At the DFT-PBEsol level, a neutral Ir-site vacancy (4-fold site) in tetragonal Ca$_{2}$RhIr$_{3}$Sn$_{4}$ (P$\bar{4}$m2, No. 115) (30-atom host supercell) shows a near-Fermi-level density of states (DOS, window half-width ≈ 0.4 eV) of 0.517 states/eV per atom.
According to HISS, a neutral Al-site vacancy (site 1 of 5) in tetragonal Ag$_{3}$Al$_{5}$ (P4mm, No. 99) (32-atom host supercell) has a near-Fermi-level density of states (DOS, window half-width ≈ 0.4 eV) of 0.236 states/eV per atom.
At the HSE12+SOC level, Na substituting for Ag in AgAuGa2Se4 (I-4) (1 in 5) shows a calculated widest gap in the density of states around E$_{F}$ of 1.168 eV and a calculated highest occupied to lowest unoccupied eigenvalue gap of 1.168 eV.
At the DFT-PBEsol level, a neutral N vacancy in Co3CuN (Pm-3m) (35-atom cell) shows a mean radial shift ⟨Δr⟩ of the defect's first neighbours (negative if inward) of -0.113 Å and a largest displacement of a host atom of 0.113 Å.
At the MS-B86bl level, a neutral Ba-site vacancy in monoclinic BaMg$_{11}$Zn (C2/m, No. 12) (52-atom host supercell) shows a near-Fermi-level density of states (DOS, window half-width ≈ 0.4 eV) of 0.457 states/eV per atom.
At the DFT (r2SCAN) level, a neutral Cu-site vacancy (site 2 of 2) in orthorhombic Ti$_{4}$AgCu$_{3}$Al$_{4}$ (Amm2, No. 38) (36-atom host supercell) shows a mean radial shift ⟨Δr⟩ of the defect's first neighbours (negative if inward) of -0.016 Å and a largest displacement of a host atom of 0.163 Å.
At the hybrid DFT (HSE06) level, Zn3Se2Te (P3m1) shows a calculated widest gap in the density of states around E$_{F}$ of 1.529 eV and a calculated highest occupied to lowest unoccupied eigenvalue gap of 1.529 eV.
At the DFT-PBEsol level, Sb substituting for Ge in alpha-cristobalite GeO$_{2}$ (site fraction 1/8) shows a ΔE$_{sub}$ of 2.37 eV.
According to vdW-DF-C09, a neutral Au-site vacancy in tetragonal Ti$_{5}$VAu$_{2}$ (P$\bar{4}$m2, No. 115) (32-atom host supercell) has a near-Fermi-level density of states (DOS, window half-width ≈ 0.4 eV) of 1.121 states/eV per atom, a spin polarization P close to the Fermi level of -0.52 %, a net magnetic moment of the simulation cell (spin only) of 1.107 μ_B and a largest local magnetic moment (spin contribution) of 0.778 μ_B.
At the DFT-PBEsol level, monoclinic Lu$_{2}$Si$_{2}$O$_{7}$ (P2$_{1}$/m, No. 11) shows a calculated widest gap in the density of states around E$_{F}$ of 4.891 eV and a calculated highest occupied to lowest unoccupied eigenvalue gap of 4.891 eV. In the lab, Lu2Si2O7 (C2/m) shows an optical gap of 7.15 eV (10 K, exciton peak in synchrotron VUV luminescence excitation).
At the HSE12 level, a (101) slab of tetragonal Pt$_{2}$Ag$_{3}$ (I4/mmm, No. 139) (5.5 Å thick layer) (remark: doubtful: it includes the strain energy of another functional's geometry) shows a γ$_{surf}$ of 1.29 J m⁻².
According to DFT-PBEsol, NbNiGe (I4/mmm) has a volume of 14.0 Å³/atom.
At the SCAN+rVV10 level, Ru substituting for Ta in TaSi2 (P3112) (1 in 9) shows a near-Fermi-level density of states (DOS, window half-width ≈ 0.4 eV) of 0.262 states/eV per atom.
At the DFT-PBEsol level, hexagonal Ba$_{3}$Ca$_{3}$As$_{2}$P$_{4}$ (P$\bar{6}$2m, No. 189) shows a ΔH$_{f}$ of -1.07 eV/atom.
According to r2SCAN+D3(BJ)-ATM+SOC, InGaAl4P2Sb4 (Cm) has a directionally averaged hole effective mass (harmonic mean) of 0.186 m_e and a mixing energy relative to GaAl$_{2}$PSb$_{2}$ and InAl$_{2}$PSb$_{2}$ in the Imm2 structure of 1.048 meV per atom.
At the DFT-PBEsol level, orthorhombic HgCu$_{2}$SbS$_{4}$ (Fmm2, No. 42) shows a volume of 21.5 Å³/atom.
At the r2SCAN+rVV10 level, a neutral Mn-site vacancy in orthorhombic Mn$_{2}$Zn$_{5}$Ga (Pbam, No. 55) (32-atom supercell, referenced to the pure elements) shows a ΔE$_{f}$ of 1.17 eV.
According to PET-OMAD-S (machine-learned potential), monoclinic NaGaAs (C2/m, No. 12) has a ΔH$_{f}$ of -0.37 eV/atom.
According to DFT (r2SCAN), Pb substituting for Li in tetragonal LiCdPSe$_{4}$ (I$\bar{4}$, No. 82) (site fraction 1/5) has a ΔE$_{sub}$ of 3.13 eV.
At the DFT (r2SCAN) level, Sn substituting for Sc in rhombohedral Mg$_{2}$ScBiO$_{6}$ (R3, No. 146) (site fraction 1/7) shows a ΔE$_{sub}$ of 5.22 eV.
At the MS2 level, orthorhombic Ga$_{3}$Al$_{2}$B$_{3}$P$_{8}$ (P222, No. 16) shows a calculated electronic band gap of 1.27 eV.
According to MS2, orthorhombic WAlO$_{4}$ (Cmmm, No. 65) has a near-Fermi-level density of states (DOS, window half-width ≈ 0.4 eV) of 0.190 states/eV per atom.
According to DFT (r2SCAN), orthorhombic EuZnIn (Imm2, No. 44) has a volume of 25.1 Å³/atom.
According to DFT-PBEsol, Lu substituting for Nb (next to 5 Au and 9 Nb) in tetragonal Nb$_{3}$Au$_{2}$ (I4/mmm, No. 139) (site fraction 1/15) has a near-Fermi-level density of states (DOS, window half-width ≈ 0.4 eV) of 0.687 states/eV per atom.
According to DFT (r2SCAN), TaMoN (P4/nmm) has a volume of 12.3 Å³/atom. As measured, TaMoN (P4/nmm) has a volume of 12.34 Å³/atom (diffraction).
At the DFT-PBEsol level, neutral antisite vanadium on the Mo sublattice (next to 8 Mo) in tetragonal VMo$_{8}$ (I4/mmm, No. 139) (27-atom host supercell) shows a near-Fermi-level density of states (DOS, window half-width ≈ 0.4 eV) of 0.620 states/eV per atom.
According to hybrid DFT (HSE06), monoclinic NiAuZn$_{3}$ (P2$_{1}$/m, No. 11) has a calculated electronic band gap of 0.00 eV.
According to DFT-PBEsol, the (101) surface of HfTa4Si3 (I4/mcm) (6.8 Å film) has a near-Fermi-level density of states (DOS, window half-width ≈ 0.2 eV) of 0.720 states/eV per atom.
According to DFT-PBEsol, a (110)-oriented film of Hf$_{2}$RhZn (~9 Å thick, outermost Rh replaced by Cu) has a near-Fermi-level density of states (DOS, window half-width ≈ 0.2 eV) of 1.070 states/eV per atom.
According to r2SCAN+rVV10, As substituting for Pb in trigonal Ag$_{5}$Pb$_{2}$O$_{6}$ (P$\bar{3}$1m, No. 162) (16.7% As-doped) has a near-Fermi-level density of states (DOS, window half-width ≈ 0.4 eV) of 0.122 states/eV per atom.
According to DFT-PBEsol, monoclinic PtPdSi$_{2}$ (P2$_{1}$/m, No. 11) (remark: without LO-TO splitting) has a maximum zone-center phonon frequency (no LO-TO splitting) of 394 cm⁻¹.
At the r2SCAN+rVV10+SOC level, I substituting for Se (site 4 of 4) in monoclinic Pb$_{5}$Sn$_{2}$Se$_{7}$ (C2/m, No. 12) (site fraction 1/14) (remark: doubtful: it includes the strain energy of another functional's geometry) shows a ΔE$_{sub}$ of 0.26 eV.